First-principles data

DFT (PBEsol) gives ordered Cd₀.₅Hg₀.₅S₀.₅Te₀.₅ (P3m1, trigonal) a volume per atom of 29.7 Å³/atom.
MACE-MPA-0 (machine-learned potential) predicts that Sn2GeSiO8 (Cmm2) has a volume per atom of 10.6 Å³/atom.
DFT (PBEsol) gives ordered LiZnAs₀.₅P₀.₅ (P4̄m2, tetragonal) a volume per atom of 16.1 Å³/atom.
DFT (PBE) gives ordered SnZr₀.₅Ti₀.₅O₃ (P4mm, tetragonal) a volume per atom of 14.3 Å³/atom.
r2SCAN meta-GGA gives Ag5NiSn2 (Pmm2) a volume per atom of 17.7 Å³/atom.
GFN1-xTB (tight binding) gives ordered Al₀.₂₅Ga₀.₇₅P (P4̄3m, cubic) a volume per atom of 22.2 Å³/atom.
Experimentally, HgSe (F-43m) has a volume of 28.15 Å³/atom (diffraction). r2SCAN meta-GGA gives wurtzite HgSe a volume per atom of 29.7 Å³/atom.
DFT (PBE) gives GeSc2Se2S2 (Imm2) a volume per atom of 22.5 Å³/atom.
DFT-LDA predicts that ordered Ni₂Ge₀.₂₅Si₀.₇₅ (Pm, monoclinic) has a volume per atom of 10.5 Å³/atom.
DFT (PBE) predicts that Ga₂Te₂Se (Cc, monoclinic) has a volume per atom of 31.5 Å³/atom.
Experiment gives AuLu (Pm-3m) a volume of 21.35 Å³/atom (diffraction). DFT (PBEsol) predicts that B2 AuLu has a volume per atom of 21.1 Å³/atom.
In experiments on Ta2O5 (Pmmm), the volume is 12.73 Å³/atom (diffraction). DFT (PBEsol) predicts that B-Ta₂O₅ has a volume per atom of 12.0 Å³/atom.